Simulation summary

MACE-MPA-0 (machine-learned potential) gives B8 barium oxide ((11-20)-plane biaxial strain: -2%) a total energy per atom referenced to zero strain of 6.512 meV atom⁻¹ and a ⟨σ∥⟩ (tension positive) of -2.412 GPa.

r2SCAN gives FrIrF6 (R-3, rhombohedral) an E_form of -2.1 eV atom⁻¹.

PBEsol predicts that Al4P3As (R3m, rhombohedral) has a calculated energy band gap of 1.2 eV.

r2SCAN predicts that NbMnPt2 (I4/mmm, tetragonal) (remark: not the ground state) has a calculated energy band gap of 0.0 eV.

r2SCAN predicts that Ge3C5 (P1) has a cell volume per atom of 12 Å³ per atom.

HSE06 predicts that Cd4Te3O (P-43m, cubic) (remark: doubtful: it includes the strain energy of another functional's geometry) has an E_form of -0.6 eV atom⁻¹.

When unstrained GaSe (P63/mmc) is measured, the volume is 24.13 Å³/atom (diffraction). MACE-MPA-0+D3(BJ) (machine-learned potential) predicts that gamma-GaSe (R3m) (+2.4% uniaxial strain along [1-100]) has a cell volume per atom of 25 Å³ per atom.

LMBJ gives SrMgS2O8 (P-3m1, trigonal) a calculated energy band gap of 8.8 eV.

r2SCAN gives LaTeF (P-6m2) an E_form of -3.1 eV atom⁻¹.

r2SCAN gives Sn4SiGe5 (R3m, rhombohedral) a lattice parameter a of 4.248 Å, a unit cell dimension c of 52.39 Å, a density ρ of 5.268 g/cm3, a mean nearest-neighbor separation of 2.538 Å, a smallest first-neighbour distance of germanium of 2.402 Å and a longest Ge bond length in the first coordination shell of 2.622 Å.

AM05 gives PtZn2In (I-4m2, tetragonal) a cell volume per atom of 16 Å³ per atom.

HSEsol gives K4Sr4AsPBi2 (I4mm, tetragonal) a calculated minimum direct band gap of 1.321 eV.

PBEsol gives ZrVAl2 (P4/mmm, tetragonal) (in the TiVAl2 lattice) (remark: doubtful) a phonon-limited basal-plane resistivity at 300 K of 18.93 μΩ-cm.

In the lab, Ag3PS4 (Pmn21) shows an optical gap of 2.43 eV (at room temperature, by diffuse reflectance). GW (G0W0@PBEsol) gives Ag3PS4 (silver thiophosphate) (I-42m, tetragonal) a calculated energy band gap of 1.9 eV.

vdW-DF gives Hf2ZrTiS8 (Pm, monoclinic) an E_form of -1.8 eV atom⁻¹.

HSE06 predicts that YSi2TaO8 (I-4, tetragonal) has a calculated minimum direct band gap of 5.134 eV.

rVV10 predicts that MoV2S4Se2 (P-3m1) has a density of states within about 0.2 eV of the Fermi energy of 0.512 states/eV per atom, a spin polarisation near the Fermi level of -9.35 %, a G_VRH of 28.69 GPa, a Young's modulus E in the Hill approximation of 70.71 GPa, a C11 of 136.1 GPa and a C12 of 13.49 GPa.

r2SCAN predicts that Y2NbVO8 (I-4, tetragonal) (remark: doubtful) has an electron band mass of 3.48 m_0.

HSE06 predicts that Ca2CoO3 (P-3m1, trigonal) (remark: without LO-TO splitting) has a highest phonon wavenumber at q = 0 (without LO–TO splitting) of 541 1/cm.

HSE06 predicts that Ga3AsBi2 (Cmc21, orthorhombic) has a calculated energy band gap of 0.0 eV.

WC predicts that RbYS2 (P63/mmc, hexagonal) (remark: without LO-TO splitting) has a highest phonon wavenumber at q = 0 (without LO–TO splitting) of 309 1/cm.

SG4 predicts that Sr2CuAgAl4Si2 (C2) has a density of states within about 0.4 eV of the Fermi energy of 0.234 states/eV per atom.

PBEsol gives CrB-type titanium monoboride a λep of 0.271 and an electron mean free path at 300 K of 7.411 nm.

MACE-MPA-0 (machine-learned potential) gives Ta4Mo (R-3m, rhombohedral) a bulk elastic modulus of 224 GPa.

When CaGa2Al2 (I4/mmm) is measured, the volume is 20.16 Å³/atom (diffraction). PET-OMat-S (machine-learned potential) gives CaGa2Al2 (P4/nmm, tetragonal) a cell volume per atom of 21 Å³ per atom.

Tersoff (force field) gives BeO (F-43m) (+2% biaxial strain in the (110) plane) a total energy per atom referenced to zero strain of 9.287 meV atom⁻¹ and a ⟨σ∥⟩ (tension positive) of 9.689 GPa.

SevenNet-l3i5 (machine-learned potential) gives AgBS2 (I-42d, tetragonal) a G_VRH of 17.08 GPa, a Young's modulus E in the Hill approximation of 48.10 GPa, a C11 of 132.3 GPa, a C12 of 80.98 GPa, a C13 of 69.94 GPa and a C33 of 97.95 GPa.

vdW-DF3-opt2 gives α-Sn (Fd-3m) (+2.25% shear strain between [110] and [001]) a density of states within about 0.2 eV of the Fermi energy of 0.087 states/eV per atom.

rVV10 gives TiNb3S5Se3 (P3m1, trigonal) a calculated energy band gap of 0.0 eV.

LDA gives ScZrCu4Ga2 (P-6m2, hexagonal) (remark: doubtful: it includes the strain energy of another functional's geometry) an E_form of -0.4 eV atom⁻¹.

r2SCAN gives PbGeSi3 (R3m) (on the lattice of SnGeSi3) a softest optical mode frequency at q = 0 (negative if unstable) of 33.98 1/cm.

r2SCAN gives ZrCuSi (P-6m2) a density ρ of 6.348 g/cm3, a mean nearest-neighbor separation of 2.466 Å, a lattice parameter a of 3.903 Å and an average of the 3 shortest interatomic distances from the Si site of 2.254 Å.